Computed values

| Formula | Space group | System | Theory | Remark | Volume per atom [Å^3/atom] | measured |
|---|---|---|---|---|---|---|
| Al5Co3 | Pm | +2% (001) biaxial strain | DFT-PBEsol | - | 12.9 | - |
| La2Zr2O7 | Cmc21 | - | SevenNet-l3i5 (machine-learned potential) | - | 15.3 | La2Zr2O7 (Fd-3m): volume = 14.35 Å³/atom (diffraction) |
| AgLaSTe | P2_1/c | - | MACE-MPA-0 (machine-learned potential) | - | 25.7 | - |
| Sr3O2Se | P-3m1 | - | DFT-PBEsol | - | 20.6 | - |
| AlSc2N3 | R3 | - | PET-OMat-S+D3(BJ) (machine-learned potential) | - | 12.3 | - |
| HfTiO4 | R-3m | - | DFT-PBE | - | 10.2 | - |
| ordered HfSSe0.5Te0.5 | P3m1 | - | PBE+D3(BJ) | doubtful | 24.2 | - |
| ZrWN2 | P-6 | - | DFT-PBE | - | 11.9 | - |
| ZnSe2O5 | C2/c | - | SevenNet-l3i5 (machine-learned potential) | - | 14.2 | - |
| NbVHfN3 | Imm2 | at 16 GPa | DFT-PBEsol | - | 9.8 | - |
| AlGaInN3 | P3m1 | -2.25% (0001) biaxial strain | MACE-MPA-0 (machine-learned potential) | - | 12.1 | - |
| Ag3Pt | Pm-3m | - | DFT-PBEsol | - | 16.1 | - |